DFT results

AlVTe2O8 (space group P21/c); DFT-HSE06; calculated E_gap 4.30 eV [expt.: band gap 2.9 eV (UV-vis diffuse reflectance)]
OsO4 (space group C2/c); HSE06, corrected for spin-orbit coupling; calculated E_gap 5.14 eV
pseudowollastonite-type SrSiO₃; DFT-HSE06; calculated E_gap 6.40 eV
calcite-type FeBO₃ (space group R3̄c, No. 167), on the r2SCAN+U structure; G₀W₀@HSE06 with spin-orbit coupling; calculated E_gap 4.86 eV
scheelite SrWO4 (space group I41/a); DFT-PBE; calculated E_gap 4.45 eV
GaF3 (space group R-3c); r2SCANh; calculated E_gap 7.48 eV [expt.: band gap 9.8 eV]
zinc-blende GaN; B3LYP; calculated E_gap 3.22 eV [expt.: band gap 3.23 eV (zincblende, 298 K)]
delta-Er₂S₃ (space group P2₁/m, No. 11), on the r2SCAN structure; G₀W₀@HSE06 (remark: 4f levels left out); calculated E_gap 3.04 eV [expt.: band gap 2.58 eV (monoclinic, single crystal)]